Computed values

With HSE12, we obtain for tetragonal Ni2RhSc (P4/mmm) (remark: doubtful: it relaxed to a cell whose proportions differ from the given one's by over 8%) a magnetic moment per atom of 0.33 μ_B/atom. With r²SCAN-L, we obtain for hexagonal Fe6BSiGe (P-6) a magnetic moment per atom of 1.42 μ_B/atom. When unstrained GaCoMn2 (F-43m) is measured, the saturation moment per atom is 0.495 μB (polycrystal, 5 K, SQUID). With WC, we obtain for cubic GaCoMn2 (F-43m) ((111) in-plane biaxial strain of +2.4%) a magnetic moment per atom of 1.82 μ_B/atom. Calculations on monoclinic NiPt2Co (C2/m) with DFT (PBEsol) yield a magnetic moment per atom of 0.86 μ_B/atom. Experiment gives Pd3Fe (Pm-3m) a saturation moment per atom of 1 μB (Cu3Au type, approximate value). With r²SCAN+SOC, we obtain for L12 Pd3Fe a magnetic moment per atom of 1.10 μ_B/atom. With DFT-LDA, we obtain for tetragonal Fe8B3C (P422) a magnetic moment per atom of 1.18 μ_B/atom. With r2SCAN meta-GGA, we obtain for L12 Pd3Cr (remark: not the ground state) a magnetic moment per atom of 0.79 μ_B/atom. Calculations on cubic MnZrBa2O6 (Fm-3m) with PBEsol+U (remark: not the ground state) yield a magnetic moment per atom of 0.30 μ_B/atom. Calculations on cubic Zn4Mn (Im-3m) with MVS (remark: not the ground state) yield a magnetic moment per atom of 0.00 μ_B/atom. Calculations on Gd3KNa2S6 (C2/m) with DFT (PBEsol) yield a magnetic moment per atom of 1.75 μ_B/atom. As measured, unstrained Ni3Mn (Cu3Au type (L1_2), Pm-3m) has a saturation moment per atom of 1.02 μB. With HSE06 hybrid DFT, we obtain for Cu3Au-type Ni3Mn (-1% [110] uniaxial strain) a magnetic moment per atom of 1.46 μ_B/atom. With DFT (PBEsol), we obtain for MnCo2AuN (P4/mmm) a magnetic moment per atom of 1.15 μ_B/atom. Calculations on orthorhombic Co3MnLa2Ge4 (C222) with DFT (PBEsol) (remark: doubtful) yield a magnetic moment per atom of 0.08 μ_B/atom. With HSE06 hybrid DFT, we obtain for rhombohedral PtCoF6 (R-3) ((10-10) in-plane biaxial strain of +1.6%) a magnetic moment per atom of 0.38 μ_B/atom. Calculations on trigonal Ir6CoFe2 (P-31m) ((0001)-plane biaxial strain: +4.5%, cell clamped out of plane) with r2SCAN meta-GGA yield a magnetic moment per atom of 0.93 μ_B/atom. With HISS, we obtain for monoclinic FeCaOS (P21) ((100) in-plane biaxial strain of +1.2%) a magnetic moment per atom of 0.00 μ_B/atom.